Calculated properties

formula, space group, method, bulk elastic modulus [GPa], expt.
Na2Al2Si3O10, C2, r2SCAN, 25, -
Pr2CuGa3, P3m1, r2SCAN, 68, -
Bi7RhSb24Se48, Cm, r²SCAN+rVV10, 28, -
YTa3O9, P2_1, r2SCAN, 148, -
Ag2ZnSiTe3S, Cm, r2SCAN, 50, -
Na4BaBi2, R-3m, r²SCAN+rVV10, 23, -
CaMn7O12, Im-3, r2SCAN, 212, "CaMn7O12 (rhombohedral quadruple perovskite, R-3): bulk modulus = 190 GPa (single crystal, 300 K, high-pressure single-crystal XRD)"
ordered Hf0.75Zr0.25O2, P-1, r2SCAN, 202, -
BaSrGdBiO6, P-1, r²SCAN+rVV10, 129, -
Mg15AuHf8O32, P1, r2SCAN, 139, -
Sc5Se4S, I4/m, r2SCAN, 86, -
Cs4OBr2, I4/mmm, r2SCAN, 13, -
Cu2V2O7, Fdd2, r2SCAN, 81, Cu2V2O7 (phase not stated): bulk modulus = 64 GPa
CuAl8Si7O28, P1, r2SCAN, 133, -
Ti2WPd, Fm-3m, PBEsol, 197, -
V6Si5, Ibam, r2SCAN, 179, -
PbB4O7, Pmn21, r2SCAN, 159, -
BaV3O8, P2_1/m, r²SCAN+U, 73, -
Sr2Pd3As3, Immm, r2SCAN, 84, -
Fe3Ni4Ga, P4/mmm, r2SCAN, 189, -
CaAg2In, Fm-3m, r2SCAN, 62, -
La6GaSi2, Immm, r²SCAN+rVV10, 44, -
Ta4BeAl, P4/mcc, r2SCAN, 193, -
Ir5Sn7, I4mm, r2SCAN, 156, -
Na2GeTeO6, P-31c, r2SCAN, 94, -
YInSe3, R3m, r²SCAN+rVV10, 36, -
CsNa6Au2, P4/mmm, r²SCAN+rVV10, 13, -
CuBe2GaSe4, I-42m, r²SCAN+rVV10, 78, -
LiFeCl4, P2_1/c, r²SCAN+U+rVV10, 15, -
Y2Zn5Si, P2_1/m, r²SCAN+rVV10, 86, -
LaPtIn, P-62m, r2SCAN, 94, -
Mg3SeS2, Cc, r2SCAN, 56, -